Simulation summary

formula	space group	functional	volume [Å³/atom]	measured
Pt₃Ru₆Nb₂Ta	C2/m, monoclinic	PBEsol	14.5	-
MgAl2GeN4	I-42m	r²SCAN	11.0	-
RbCu3OSe	P3m1	HSE06	24.9	-
Li2BaSnO4	I-42m	SCAN+rVV10	13.8	-
HfRh3	R-3m	SevenNet-0 (machine-learned potential)	15.5	HfRh3 (Pm-3m): volume = 14.96 Å³/atom (diffraction)
SiSn	P-6m2	PBEsol	26.9	-
HgMg5S3Se3	P3m1	r2SCAN+D3(BJ)	24.5	-
GeIBr2	C2/m	rVV10	37.0	-
Pt₂ScYMg	F222, orthorhombic	r2SCAN+SOC	20.7	-
WHfNa₂O₆	R3̄, rhombohedral	HSE06	12.0	-
PtErP	F4̄3m, cubic	PET-OMat-S (machine-learned potential)	20.5	-
Zr2B	R-3m	HSE12s	17.0	-